| crystal | symmetry | system | theory | remark | result | lab value |
|---|---|---|---|---|---|---|
| CrRb₂H₅ | P4/mmm | - | PBEsol | not the ground state | largest atomic spin magnetic moment 2.269 μ_B | - |
| NiCuSrF₆ (100) | C2 | 8.1 Å film | r2SCAN+rVV10 | - | largest atomic spin magnetic moment 1.748 μ_B | - |
| Fe5O8 | C2/m | (100) surface, 9.5 Å film | HSE12s | - | largest atomic spin magnetic moment 4.259 μ_B | - |
| MnFr₂Cl₄ | I4/mmm | - | r²SCAN | - | largest atomic spin magnetic moment 4.536 μ_B | - |
| NdRbS₂ (11-20) | R-3m | 4.1 Å film | HSE06 | - | largest atomic spin magnetic moment 2.845 μ_B | - |
| gamma-WO₃ | - | Pb-on-W substitution (Pb_W) (site 2 of 2), 1 in 8 | r²SCAN | - | largest atomic spin magnetic moment 0.173 μ_B | - |
| RuScSr₂O₆ | C2/m | - | TASK | not the ground state | largest atomic spin magnetic moment 2.119 μ_B | RuScSr2O6 (P21/c): ordered moment = 1.97 μB (for Ru, 3 K, neutron powder diffraction) |
| BaCuMnSe3 | Cmcm | (110) surface, 3.8 Å film | r²SCAN | - | largest atomic spin magnetic moment 4.104 μ_B | - |
| MnTlAsI₆ (11-20) | P312 | 14.6 Å film | HSE06 | - | largest atomic spin magnetic moment 4.499 μ_B | - |
| FrCrSe2 | R3m | (11-20) surface, 7.7 Å film | r²SCAN | - | largest atomic spin magnetic moment 3.352 μ_B | - |
| Na6CoSe4 | P63mc | - | AM05 | - | largest atomic spin magnetic moment 2.258 μ_B | - |
| EuMoO4 | I41/a | - | r²SCAN | - | largest atomic spin magnetic moment 6.638 μ_B | - |
| CsAgRuBr6 | P312 | - | r²SCAN | doubtful: the cells may be in different spin or electronic states, so their differences needn't come from the stated change | largest atomic spin magnetic moment 1.213 μ_B | - |
| Ba3MnSn2O9 | P-3m1 | - | SOGGA | - | largest atomic spin magnetic moment 2.690 μ_B | - |
| MnSe₂O₅ (001) | C2/c | 7.6 Å film | PBEsol | - | largest atomic spin magnetic moment 4.216 μ_B | - |
| MgFeCr4O8 | Imm2 | - | HSEsol | - | largest atomic spin magnetic moment 3.397 μ_B | - |
| CrZn4 | - | (110) film, about 13 Å thick ({210} on the underlying cubic axes), with Ag for the outermost Zn | r²SCAN | doubtful: the result may have an error that comes from the set-up or the analysis | largest atomic spin magnetic moment 3.809 μ_B | - |
| GdZnPO | R-3m | (11-20) surface, 3.9 Å film | HSE06 | - | largest atomic spin magnetic moment 6.853 μ_B | - |
| TiVO4 | C2221 | (110) surface, 9.2 Å film | HSE06 | doubtful: the cells may differ in a second way, such as a distortion that only some of them made, so their differences needn't come from the stated change | largest atomic spin magnetic moment 1.539 μ_B | - |
| LiFeO3 | R-3 | - | PBEsol+SOC | - | largest atomic spin magnetic moment 2.117 μ_B; largest single-atom μ_orb (magnitude) 0.002 μ_B | - |
| Mo₂FeCsO₈ | P-3 | neutral O monovacancy (V_O) (4-fold site), 36-atom cell | PBEsol | not the ground state | largest atomic spin magnetic moment 3.722 μ_B | - |
| CaP₂N₄ | Cc | Mo-on-P substitution (Mo_P) (site 2 of 2), 1 in 8 | DD-RSH-CAM | doubtful: differences from other cells or methods may come from unequal k-meshes, smearings or other settings | largest atomic spin magnetic moment 0.518 μ_B | - |
| MnMgRbCl₆ (100) | C2 | 9.8 Å film | r2SCAN+rVV10 | - | largest atomic spin magnetic moment 3.749 μ_B | - |
| GdScO3 | P21/m | (001) surface, 12.0 Å film | r²SCAN | - | largest atomic spin magnetic moment 6.923 μ_B | - |